Computed values

Q: What does PBE give for Cd1 Hg1 Te3 Zn1 (100) (Imm2, orthorhombic) (9.0 Å thin film)?
A: The electron affinity is 3.9 eV.

Task: estimate the PBE+D3 result for zinc blende CdS (110) (18.7 Å thin film).
Answer: electron affinity 4.7 eV
When CdS (P63mc) is measured, the electron affinity is 4.8 eV (single crystal, photoemission).

Q: What does PBE give for the (11-20) surface of In4GaP3Sb2 (R3m) (6.4 Å film)?
A: The electron affinity is 4.4 eV.

Task: estimate the HSE06@PBE result for ordered Cd0.5Zn0.5O (11-20) (P3m1, trigonal) (5.2 Å thin film).
Answer: electron affinity 4.6 eV

Q: What does r2SCAN+D3(BJ) give for Al1 Ga1 In1 P3 (010) (Cm, monoclinic) (5.9 Å thin film)?
A: The electron affinity is 4.8 eV.

Task: estimate the LDA result for an atomically thin sheet of beta-GaS (4-layer-thick film).
Answer: electron affinity 4.3 eV

Task: estimate the PBE result for Al1 Ga1 In2 P4 (010) (Cm, monoclinic) (10.1 Å thin film).
Answer: electron affinity 4.2 eV

Task: estimate the PBEsol result for the (10-10) surface of SnGe (P63mc) (7.5 Å film, hydrogen-capped).
Answer: electron affinity 3.7 eV

Q: What does HSE06@PBE give for Al2 As3 In1 (11-20) (P3m1, trigonal) (4.1 Å thin film)?
A: The electron affinity is 3.3 eV.

Q: What does HSE06@PBE give for a sheet of GeBiSbTe4 (R3m) (2 layers) (remark: doubtful)?
A: The electron affinity is 4.1 eV.

Q: What does PBEsol give for Al1 B1 N2 (010) (Cm, monoclinic) (6.8 Å thin film)?
A: The electron affinity is 2.7 eV.

Q: What does PBE give for wurtzite AlAs (11-20) (8.1 Å thin film)?
A: The electron affinity is 3.8 eV.
Experimentally, AlAs (F-43m) has an electron affinity of 3.5 eV (300 K).

Q: What does PBEsol give for the (010) surface of ScInAlN3 (Imm2) (8.9 Å film)?
A: The electron affinity is 2.8 eV.

Task: estimate the PBE result for h-WO3 (11-20) (P6/mmm, hexagonal) (12.4 Å thin film).
Answer: electron affinity 6.3 eV
In the lab, WO3 (P21/c) shows an electron affinity of 6.4 eV.

Task: estimate the PBE result for the (0001) surface of InGaO3 (R-3) (14.1 Å film).
Answer: electron affinity 4.3 eV

Q: What does HSE06@PBE give for the (010) surface of InGaAlAs3 (Imm2) (8.3 Å film)?
A: The electron affinity is 3.7 eV.

Task: estimate the rev-vdW-DF2 result for the (010) surface of Pb3Se2Te (C2/c) (19.8 Å film).
Answer: electron affinity 4.5 eV

Task: estimate the PBE result for Cd1 Mg2 O4 Zn1 (11-20) (P3m1, trigonal) (6.6 Å thin film).
Answer: electron affinity 3.9 eV

Task: estimate the r²SCAN result for Sb substituting for Pb in a sheet of Br2 Pb1 (25% Sb doping).
Answer: electron affinity 4.7 eV

Task: estimate the PBEsol result for Hf1 O4 Sn1 (100) (P-421m, tetragonal) (9.7 Å thin film).
Answer: electron affinity 5.6 eV

Q: What does r2SCAN+D3(BJ) give for quartz-type GeO2 (0001) (9.5 Å thin film)?
A: The electron affinity is 4.7 eV.

Task: estimate the LDA result for the (100) surface of GaAl2As3 (Imm2) (10.2 Å film).
Answer: electron affinity 4.5 eV

Task: estimate the PBE result for wurtzite InN (11-20) (P63mc, hexagonal) (3.6 Å thin film).
Answer: electron affinity 4.4 eV
Experimentally, InN (P63mc) has an electron affinity of 5.8 eV (approximate value).

Task: estimate the HSE06@PBE result for a sheet of SnGeSSe3 (Cm) (1 layer) (remark: doubtful).
Answer: electron affinity 5.5 eV

Q: What does HSE06@PBE give for rutile MgF2 (110) (13.1 Å thin film)?
A: The electron affinity is 2.5 eV.

Q: What does LDA give for Ge3 S1 Se1 Te1 (11-20) (P3m1, trigonal) (9.9 Å thin film)?
A: The electron affinity is 4.3 eV.

Task: estimate the HSE06 result for the (010) surface of MgCd3O4 (Amm2) (8.6 Å film).
Answer: electron affinity 4.2 eV

Q: What does LDA give for ordered Zr0.5Ti0.5O2 (001) (P2/c, monoclinic) (7.6 Å thin film)?
A: The electron affinity is 3.8 eV.

Q: What does TPSS give for an atomically thin sheet of ordered Sb2Se1.5Te1.5 (remark: doubtful)?
A: The electron affinity is 4.6 eV.

Task: estimate the PBE0@PBE result for Cl6 Cs1 K1 Sn1 (110) (F-43m, cubic) (14.9 Å thin film).
Answer: electron affinity 3.9 eV

Task: estimate the PBE result for the (010) surface of GaBO2S (Ima2) (9.0 Å film).
Answer: electron affinity 5.1 eV

Task: estimate the PBE result for Lu2 N5 Sc3 (010) (Immm, orthorhombic) (9.2 Å thin film).
Answer: electron affinity 3.2 eV